Calculations on an ultrathin sheet of ScSbSeTe<sub>2</sub> (space group R3m) (1 monolayer) with rVV10 yield a calculated bandgap energy of 0.90 eV.
With DFT (PBE), we obtain for the PtSi<sub>2</sub>C<sub>2</sub>Sn(010) surface (space group Imm2) (9.7-Å-thick slab) a work function of 4.82 eV.
With MACE-MPA-0 (machine-learned potential), we obtain for the CoW(11-20) surface (space group P-6m2) (8.1-Å-thick slab) a surface energy per unit area of 2.60 J/m2.
With DFT (PBEsol), we obtain for ordered Sn<sub>0.25</sub>Ge<sub>0.5</sub>Si<sub>0.25</sub>O<sub>2</sub> (space group Pm) a conduction-band effective mass of 0.25 m_e.
Calculations on the alpha-quartz SiO<sub>2</sub>(0001) surface (7.3-Å-thick slab) with DFT (PBEsol) yield a calculated smallest direct gap of 3.607 eV. As measured, bulk SiO2 (P42/mnm) has an optical gap of 8.75 eV (single crystal, 290 K, optical absorption threshold).
With r2SCAN meta-GGA, we obtain for the AuScSi(11-20) surface (space group P-6m2) (8.4-Å-thick slab) a mean density of states in a window of roughly ±0.2 eV centred on E<sub>F</sub> of 0.476 states/eV per atom.
Calculations on Mo<sub>2</sub>ZrS<sub>6</sub> (space group Cm) with PBE+D3(BJ) yield a mean density of states in a window of roughly ±0.4 eV centred on E<sub>F</sub> of 0.502 states/eV per atom.
Calculations on the zinc-blende GaN(110) surface (8.1-Å-thick slab) with HSE06@PBE yield an EA of 3.89 eV. In the lab, GaN (P63mc) shows an electron affinity of 4.11 eV (n-type).
Calculations on a neutral missing In atom (VIn) (site 1 of 3) in ordered In<sub>0.375</sub>Ga<sub>0.5</sub>Al<sub>0.125</sub>P (space group Pm) (pure-element reservoirs, 32-atom supercell) with PET-MAD-S 1.6 (machine-learned potential) yield a defect formation energy of 4.17 eV.
With r2SCAN meta-GGA, we obtain for an In substitutional on Si (InSi) (next to 4 Ge) in Si<sub>4</sub>CGe<sub>3</sub> (space group R3m) (25% In doping) a mean density of states in a window of roughly ±0.4 eV centred on E<sub>F</sub> of 0.155 states/eV per atom.
With r2SCAN meta-GGA, we obtain for an Al substitutional on Fe (AlFe) (site 1 of 4) in FeNi (space group P4mm) (25% Al doping) a mean density of states in a window of roughly ±0.4 eV centred on E<sub>F</sub> of 0.656 states/eV per atom, a spin polarisation near the Fermi level of -52.40 %, a total magnetic moment per cell of 10.55 μB and a maximum local spin moment of 2.983 μB.
Calculations on the (001) surface of rock-salt HfN (space group Fm-3m) (13.6 Å film) with DFT (PBEsol) (remark: doubtful: it includes the strain energy of another functional's geometry) yield a surface energy per unit area of 1.71 J/m2.